Computed values

Hf2Ta6MoSn3 (space group Cccm) was studied in r²SCAN, where its volume per atom equals 19 A^3/atom.

ScSbS3 (space group Pnma) was studied in r²SCAN, where its volume per atom equals 24 A^3/atom.

Y2Cr2O7 (space group I41/a) was studied in r2SCAN+U, where its volume per atom equals 11 A^3/atom.

magnesium tin nitride (space group P-4m2) was studied in HSE06, where its volume per atom equals 14 A^3/atom.

AgNiCoO4 (space group Pbcm) was studied in r²SCAN, where its volume per atom equals 12 A^3/atom.

Within r²SCAN, Ba2Sr2NiCrOs2O12 (space group R-3m) is found to have a volume per atom of 12 A^3/atom.

MnPd8 (space group I4/mmm) was studied in r²SCAN, where its volume per atom equals 15 A^3/atom.

LiTi2N3 (space group C2/c) was studied in r²SCAN, where its volume per atom equals 9 A^3/atom.

Li5MgZnAs3 (space group P3m1) was studied in r²SCAN, where its volume per atom equals 17 A^3/atom.

Within r²SCAN, TmOsH5 (space group Cmcm) is found to have a volume per atom of 8 A^3/atom.

Within r²SCAN, LaSm2Th4N7 (space group P1) is found to have a volume per atom of 17 A^3/atom.

Sc2ZnB6 (space group Pmma) was studied in r²SCAN, where its volume per atom equals 10 A^3/atom.

HgSbP (space group P3m1) was studied in r2SCAN+rVV10, where its volume per atom equals 24 A^3/atom.

Ag3Au3Ta2Te8 (space group R3m) was studied in r2SCAN+rVV10, where its volume per atom equals 31 A^3/atom.

Within PBEsol, Sc3HfN4 (space group Pm-3m) is found to have a volume per atom of 11 A^3/atom.

Within HSE06, silicon telluride (space group P1) is found to have a volume per atom of 38 A^3/atom.

Within r2SCAN+rVV10, Ag2SiS3 (space group Cmc21) is found to have a volume per atom of 21 A^3/atom.

Within optB86b-vdW, Nb4As3Te2 (space group R3m) is found to have a volume per atom of 20 A^3/atom.

CaNd3Te4 (space group I4/mmm) was studied in r²SCAN, where its volume per atom equals 32 A^3/atom.

molybdenum ditelluride (space group P63/mmc) was studied in HSE06+D3, where its volume per atom equals 23 A^3/atom. Measurements on it find a volume of 24.96 Å³/atom (diffraction).

Within r²SCAN, TlYHgTe3 (space group Cmcm) is found to have a volume per atom of 34 A^3/atom.

Nd2Co3Al9 (space group Cmcm) was studied in r²SCAN, where its volume per atom equals 16 A^3/atom.

Within r²SCAN, NaPb2IO6 (space group Fm-3m) is found to have a volume per atom of 14 A^3/atom.

Within r²SCAN, Ca2FePdH6 (space group P4/mmm) is found to have a volume per atom of 9 A^3/atom.